DFT results

According to PBEsol, a two-dimensional (2D) nanosheet of In$_{6}$Se$_{5}$S (+2% uniaxial strain along a shortest lattice vector, other dimensions held) has a calculated minimum direct band gap of 1.577 eV. When unstrained SnSe2 (CdI2 type, P-3m1) is measured, the smallest direct gap is 1.62 eV (single crystal, 300 K, forbidden direct transitions, optical absorption edge). According to PW91, 1T-SnSe2 [P-3m1] (-1% biaxial strain in the (0001) plane) has a calculated minimum direct band gap of 1.049 eV. According to WC, ordered Al$_{0.5}$Ga$_{0.5}$P$_{0.5}$As$_{0.25}$Sb$_{0.25}$ [#8] has a calculated minimum direct band gap of 0.489 eV. Experiment gives SiO2 (P42/mnm) an optical gap of 8.75 eV (single crystal, 290 K, optical absorption threshold). According to PBEsol, stishovite (SiO2) [P42/mnm] has a calculated minimum direct band gap of 5.318 eV. At the r²SCAN+D3(BJ) level, HfZr$_{2}$S$_{6}$ [#164] (+1.5% shear strain between [1-100] and [11-20]) shows a calculated minimum direct band gap of 1.752 eV. According to HSE03, Rb4KNaAu2O2 [P4/mmm] (-4.5% biaxial strain in the (001) plane, other dimensions held) (remark: doubtful: the step to a band edge, which was taken from another method's bands, may not hold here) has a calculated minimum direct band gap of 1.033 eV. Experimentally, PbSnO3 (Fd-3m) has a band gap of 2.8 eV (powder, UV-vis diffuse reflectance). At the LDA (VWN) level, lead metastannate [#99] shows a calculated minimum direct band gap of 1.865 eV. According to GW (G0W0 from LDA), CsCuO [Cmcm] has a calculated minimum direct band gap of 2.021 eV. According to HSE06+D3(BJ), ordered AlP$_{0.5}$As$_{0.5}$ [#156] has a calculated minimum direct band gap of 2.724 eV. Experiment gives ZrO2 (monoclinic, P21/c) a smallest direct gap of 5.3 eV (electron energy loss spectroscopy). According to HSE06@PBE, cubic ZrO2 [Fm-3m] has a calculated minimum direct band gap of 5.730 eV. According to HSE06@PBE, ordered Cs$_{0.5}$Rb$_{0.5}$Cl$_{0.5}$I$_{0.5}$ [#160] has a calculated minimum direct band gap of 4.727 eV. According to HSE06@PBE, ordered Ba$_{0.5}$Ca$_{0.5}$Sb$_{2}$O$_{6}$ [#162] has a calculated minimum direct band gap of 4.830 eV. According to PBEsol, ordered Ga$_{0.4}$In$_{0.6}$P [#44] has a calculated minimum direct band gap of 0.855 eV. According to rSCAN, Mg2Cd2SSeTe2 [Pmm2] (+1% biaxial strain in the (001) plane, other dimensions held) has a calculated minimum direct band gap of 1.547 eV. At the HSE06 level, Al4P3Sb [Amm2] (on the lattice of Al4P3As) shows a calculated minimum direct band gap of 1.017 eV. Experiment gives CdCl2 (R-3m) a band gap of 6.4 eV (single crystal, near-normal-incidence reflectance). According to HSE06@PBE, cadmium chloride [#166] has a calculated minimum direct band gap of 4.914 eV.